Calculated properties

HSE06@PBE run on LuInGa2O6 (space group P-3m1) finished: calculated minimum vertical band gap = 3.974 eV
HSE06@PBE run on InS (space group C2/m) finished: calculated minimum vertical band gap = 2.110 eV [measured: InS (orthorhombic, Pnnm): smallest direct gap 2.58 eV (single crystal, 10 K, optical absorption)]